First-principles data

compound	symmetry	system	theory	volume per atom [A^3/atom]	measured
θ-dinickel silicide	-	at 10 GPa	r²SCAN	10	Ni2Si (P63/mmc) at ambient pressure: volume 10.51 Å³/atom (diffraction)
rhombohedral Mo₃Fe₃Ga₂	R3̄m	-	GGA-PBEsol	13	-
rhombohedral BaSnS₂	R3̄m	-	GGA-PBE	30	BaSnS2 (P21/c): volume 28.57 Å³/atom (diffraction)
monoclinic LaScSi₂O₇	C2	-	MACE-MPA-0 (machine-learned potential)	13	-
orthorhombic TiVCu₂	Pmm2	-	RPBE	14	-
simple cubic antimony	-	-	PET-OMat-S (machine-learned potential)	30	volume 31.55 Å³/atom (diffraction)
cubic RbKAu₂	Fm3̄m	at 4 GPa	GGA-PBE	29	-
orthorhombic Sn₂SbVO₆	Amm2	-	rev-vdW-DF2	16	-
ZrHf2NbN4	Cmmm	+2.4% uniaxial strain along [010]	GGA-PBE	12	-
tetragonal ZnMnNiO₄	P4₃22	-	PBE+U	11	-
orthorhombic RuNiCu	Fmm2	-	GGA-PBE	13	-
VTiSi	F-43m	-	GGA-PBEsol	17	-
orthorhombic Mg₂Cd₄ZnHgTe₈	Imm2	+2% biaxial strain in the (001) plane	GGA-PBE	35	-
monoclinic Hf₃Mo₃CN₅	P2/m	-	GGA-PBEsol	11	-
CoAgAl	P3m1	+0.8% biaxial strain in the (0001) plane	GGA-PBE	15	-
trigonal SnSi₅C₆	P3m1	-	GFN1-xTB (tight binding)	12	-
α-quartz silica	-	-	non-SCC DFTB (tight binding)	12	volume 12.62 Å³/atom (diffraction)
ScGaO3	I4/mcm	-	MACE-MPA-0+D3(BJ) (machine-learned potential)	10	-
orthorhombic Sr₂YTaF₁₂	C222	-	PET-MAD-S 1.6 (machine-learned potential)	14	-
rhombohedral Sc₄BN₅	R3̄m	-	GGA-PBE	10	-
trigonal In₂AlSb₃	P3̄m1	-	GGA-PBE	27	-
trigonal Si₂CGe	P3m1	-	PET-OMAD-S (machine-learned potential)	15	-
orthorhombic Ca₂CoNi₂Ge₂	Pmma	-	GGA-PBE	18	-
zincblende SiSn	-	-1% uniaxial strain along [111]	PET-OMat-S (machine-learned potential)	28	-
KH2PO3S	Cm	+3% biaxial strain in the (100) plane	GGA-PBEsol	15	unstrained KH2PO3S (Cm): volume 14.40 Å³/atom (293 K, diffraction)
tetragonal MnFeNi₂	P4/mmm	-1% biaxial strain in the (001) plane	RPBE	12	-
monoclinic TaWSe₄	C2/m	+1.5% biaxial strain in the (100) plane	optB88-vdW	23	-
rhombohedral InGaS₃	R3c	-	GGA-PBE	21	-
LuScO3	P3m1	-	PET-OMat-S (machine-learned potential)	12	-
rutile VO2	P42/mnm	+1% biaxial strain in the (001) plane	MACE-MPA-0 (machine-learned potential)	10	unstrained VO2 (P42/mnm): volume 9.77 Å³/atom (diffraction)
cubic sodium thioarsenate	I4̄3m	-	revTPSS	22	-
L12 ScIn₃	-	-	GGA-PBE	23	volume 22.18 Å³/atom (diffraction)